Computed values

With PET-OMat-S (machine-learned potential), we obtain for trigonal ordered InP0.25As0.75 (No. 156) (remark: without LO-TO splitting) a highest optical phonon frequency at Γ of 292 1/cm. With MACE-MPA-0 (machine-learned potential), we obtain for zinc-blende Si0.5Ge0.5 (remark: without LO-TO splitting) a highest optical phonon frequency at Γ of 316 1/cm. In experiments on Si0.5Ge0.5 (diamond-type random alloy, Fd-3m), the highest zone-centre phonon is 490 cm⁻¹ (film, 300 K, Raman scattering). With PBEsol, we obtain for tetragonal Al2Ni3Mn (No. 123) (remark: without LO-TO splitting) a highest optical phonon frequency at Γ of 343 1/cm. Calculations on rhombohedral Ga2Zn3O6 (No. 160) with MACE-MPA-0 (machine-learned potential) (remark: without LO-TO splitting) yield a highest optical phonon frequency at Γ of 614 1/cm. With PET-OMat-S (machine-learned potential), we obtain for A15 V3As (No. 223) (remark: without LO-TO splitting) a highest optical phonon frequency at Γ of 269 1/cm. With PET-MAD-S 1.6 (machine-learned potential), we obtain for rhombohedral Nb3ZrN4 (No. 166) (remark: without LO-TO splitting) a highest optical phonon frequency at Γ of 498 1/cm. With PET-OMat-S (machine-learned potential), we obtain for rhombohedral ordered Mg0.5Zn0.5Se (No. 166) (uniaxial [0001] strain of +2%) (remark: without LO-TO splitting) a highest optical phonon frequency at Γ of 251 1/cm. Calculations on trigonal ZnCdSeTe (No. 156) with RPBE (remark: without LO-TO splitting) yield a highest optical phonon frequency at Γ of 164 1/cm. With MACE-MPA-0 (machine-learned potential), we obtain for trigonal Mg3SbBi (No. 156) (under biaxial strain of +1.6% in the (0001) plane, other dimensions fixed) (remark: without LO-TO splitting) a highest optical phonon frequency at Γ of 209 1/cm. Calculations on wurtzite InP (P63mc) (+4.5% uniaxial strain along [0001], other dimensions held) with PBE (remark: without LO-TO splitting) yield a highest optical phonon frequency at Γ of 287 1/cm. Experiment gives unstrained InP (zinc blende (B3), F-43m) a highest zone-centre phonon of 306.9 cm⁻¹ (confocal micro-Raman). Calculations on tetragonal AlMnLu2O6 (No. 123) with PET-OMat-S (machine-learned potential) (remark: without LO-TO splitting) yield a highest optical phonon frequency at Γ of 805 1/cm. Calculations on rhombohedral ordered In0.5Al0.5Sb (No. 160) (biaxial ε_∥ = +1.5%, (0001) plane) with MACE-MPA-0 (machine-learned potential) (remark: without LO-TO splitting) yield a highest optical phonon frequency at Γ of 285 1/cm. With PET-OMat-S (machine-learned potential), we obtain for tetragonal K3SbBi2O9 (No. 123) (remark: without LO-TO splitting) a highest optical phonon frequency at Γ of 600 1/cm. With PET-MAD-S 1.6 (machine-learned potential), we obtain for monoclinic Ga7P6As (No. 8) (remark: without LO-TO splitting) a highest optical phonon frequency at Γ of 371 1/cm. Calculations on wurtzite AlN (P63mc) (-2.4% biaxial strain in the (10-10) plane, other dimensions held) with r²SCAN+D3(BJ) (remark: without LO-TO splitting) yield a highest optical phonon frequency at Γ of 788 1/cm. Experimentally, AlN (F-43m) has a highest zone-centre phonon of 646 cm⁻¹ (film, infrared spectroscopic ellipsometry). With optB88-vdW, we obtain for AlB2-type hafnium diboride (No. 191) (uniaxial [0001] strain of -1.6%) (remark: without LO-TO splitting) a highest optical phonon frequency at Γ of 777 1/cm.